DFT results

r2SCAN meta-GGA gives NaCaSiTe3 in C2/m an E_form of -1.02 eV/atom.
r2SCAN meta-GGA gives NaTa12Nb4W5Te2 in P4/mmm a total magnetic moment per atom of 0.00 μ_B/atom.
r²SCAN+rVV10 gives AlBH4 in F-43m a mass density of 1.04 g/cm³, an energy above the convex hull of competing phases of 351 meV per atom and an atomization energy per atom of 2.98 eV/atom.
r2SCAN meta-GGA predicts that YMn3SnB in P6/mmm has a V/N of 15.7 Å3/atom.
the study of adsorption in HSE06+D4 (starting from r²SCAN's structures) gives a (0001)-oriented Ni8AuSn4Te8 surface in P63/mmc a HSE06-D4 adsorption energy of COOH of -0.65 eV, a HSE06-D4 adsorption energy of HCOO of -0.52 eV and an E_ads(COOH) − E_ads(HCOO) (HSE06+D4) of -0.13 eV.
HSE06 hybrid DFT predicts that Na12Nb4O15(O2) in Cm has an E_form of -2.17 eV/atom.
a hybrid's calculation of manganese's light (HSE06 ΔSCF on r²SCAN+U's structure, scaled to measurement) predicts that CaSnTeO6 in P-31c has a Mn²⁺ photoluminescence (PL) energy of 2.47 eV.
r2SCAN meta-GGA predicts that a (001)-oriented BaLaSiO3N surface in Pnma has a surface energy σ of 0.97 J/m2.
r2SCAN meta-GGA predicts that the (121) surface of WNiBe in Imma (no spin) has a surface energy σ of 3.17 J/m2.
r2SCAN meta-GGA gives Zr2O2Te in P-3m1 a modulus of rigidity of 25 GPa and a Young's modulus of 72 GPa.
HSE06 hybrid DFT predicts that sodium orthotantalate in I-43m has an E_form of -2.35 eV/atom.
r2SCAN meta-GGA gives Ca2UN3 in C2/m an E_form of -1.58 eV/atom.
r²SCAN+rVV10 predicts that ZnInAsTe in Cc has a total magnetic moment per atom of 0.00 μ_B/atom.
r2SCAN meta-GGA gives Fe5Pd in Cmmm an E_form of -0.02 eV/atom.
r²SCAN+rVV10 gives a (30-1)-oriented Ag2Ga2Te3S surface in C2 a surface energy σ of 0.46 J/m2.
r2SCAN meta-GGA gives a (111)-oriented K2AlH5 surface in P4/mmm a valence band maximum below the vacuum level of 4.40 eV.
r²SCAN+rVV10 gives a (0001)-oriented cesium oxide surface in P63/mmc (remark: the crystal distorts in a learned potential) a semilocal IP of 1.56 eV and a CBM depth below vacuum (semi-local functional) of -0.16 eV. As measured, Cs2O (R-3m) has an electron affinity of 0.6 eV (approximate).
r2SCAN meta-GGA predicts that Mn2Pd5I in P-4m2 has a bulk modulus B_0 of 39 GPa.
HSE06 hybrid DFT predicts that Bi8O13 in P1 has a calculated VBM–CBM gap of 2.47 eV.
r2SCAN meta-GGA gives RbCa2Th2Ti4VO16 in C2/c an elongation ratio of the Wulff shape of 1.03, a Wulff shape flatness of 3.6, a Wulff area ratio A_{hkl}/A_total for the dominant form of 65 %, a weighted surface energy γ̄ (Wulff shape) of 0.62 J/m2, a formation energy of a 5 nm nanoparticle of -3.315 eV/atom and an equilibrium morphology sphericity of 0.69.
r2SCAN meta-GGA gives silica in Ia-3 a bulk modulus B_0 of 52 GPa. Experimentally, SiO2 (amorphous, fused silica) has a bulk modulus of 37 GPa (approximate value).
r2SCAN meta-GGA gives copper germanium telluride in Imm2 a bulk modulus B_0 of 55 GPa.
r2SCAN meta-GGA predicts that ScZr3Fe2Al6 in R3m has a V/N of 17.0 Å3/atom.
r²SCAN+rVV10 predicts that a (001)-oriented PdAg2 surface in I4/mmm has a surface energy σ of 1.35 J/m2.